## AlSiSe<sub>3</sub> (space group P-31m)
hybrid DFT (HSE06) results
computed band-gap energy: 2.5 eV

## TiNiP (space group Pnma)
DFT (r2SCAN) results
computed band-gap energy: 0.0 eV

## TaFe<sub>2</sub>Ru<sub>9</sub>Ga<sub>2</sub>Al<sub>4</sub> (space group P-1)
DFT (r2SCAN) results
computed band-gap energy: 0.0 eV

## Zn<sub>3</sub>BeSe<sub>4</sub> (space group P-43m)
G0W0 with spin-orbit coupling results
computed band-gap energy: 3.3 eV

## Si11As4 (space group C2/m)
hybrid DFT (HSE06) results
computed band-gap energy: 0.9 eV

## vacancy-ordered double perovskite dicesium tin hexaiodide
DFT (r2SCAN) results
computed band-gap energy: 0.4 eV

## aluminum(III) oxide (space group Pnma)
hybrid DFT (HSE06) results
computed band-gap energy: 6.7 eV
observed: Al2O3 (α (sapphire), R-3c): band gap 8.8 eV

## ordered La<sub>2</sub>Sn<sub>1.5</sub>Ge<sub>0.5</sub>O<sub>7</sub> (space group R-3m)
DFT (r2SCAN) results
computed band-gap energy: 3.4 eV

## CdIr2Te4 (space group Fd-3m)
DFT (r2SCAN) results
computed band-gap energy: 0.7 eV

## Ba<sub>3</sub>Au<sub>3</sub>InO<sub>6</sub> (space group R-3m)
DFT (r2SCAN) results
computed band-gap energy: 1.7 eV

## BeIn<sub>2</sub>S<sub>4</sub> (space group Fd-3m)
hybrid DFT (HSE06) results
computed band-gap energy: 2.2 eV

## KSrSi<sub>2</sub>O<sub>6</sub> (space group Fm-3m)
DFT (r2SCAN) results
computed band-gap energy: 0.0 eV

## Sr2La3Nb3O14 (space group C2)
hybrid DFT (HSE06) results
computed band-gap energy: 4.3 eV

## ordered CdGe<sub>0.5</sub>Si<sub>0.5</sub>AsP (space group P1)
G0W0 with spin-orbit coupling results
computed band-gap energy: 1.5 eV

## lithium metavanadate (space group R3c)
DD-r2SCANH results
computed band-gap energy: 4.2 eV
observed: LiVO3 (C2/c): band gap 3.1 eV (powder, 295 K, diffuse reflectance)

## BaAgCuSiTe<sub>4</sub> (space group P3<sub>1</sub>)
hybrid DFT (HSE06) results
computed band-gap energy: 1.7 eV

## TiGeO<sub>4</sub> (space group I4<sub>1</sub>md)
hybrid DFT (HSE06) results
computed band-gap energy: 3.2 eV

## NaBiO<sub>2</sub> (space group C2/c)
hybrid DFT (HSE06) results
computed band-gap energy: 2.0 eV

## Cu<sub>2</sub>VTe<sub>2</sub> (space group R-3m)
HSE06+D3 results
computed band-gap energy: 1.7 eV

## trimagnesium dinitride (space group P6<sub>3</sub>/mmc)
TASK results
computed band-gap energy: 2.8 eV
observed: Mg3N2 (anti-bixbyite, Ia-3): band gap 2.8 eV

## MoSiC<sub>2</sub> (space group R3m)
hybrid DFT (HSE06) results
computed band-gap energy: 0.5 eV

## Cu<sub>2</sub>Ti<sub>5</sub>Nb<sub>4</sub>O<sub>21</sub> (space group C2)
hybrid DFT (HSE06) results
computed band-gap energy: 2.2 eV

## inverse spinel nickel(II) aluminate (space group Imma)
r2SCAN+U+rVV10 results
computed band-gap energy: 4.0 eV
observed: NiAl2O4 (spinel, Fd-3m): optical gap 3.34 eV (ceramic, 298 K, UV-Vis absorption)

## aluminium trifluoride (space group P6<sub>3</sub>22)
DFT (r2SCAN) results
computed band-gap energy: 9.1 eV
observed: AlF3 (R-3c): band gap 11.0 eV (approximate value)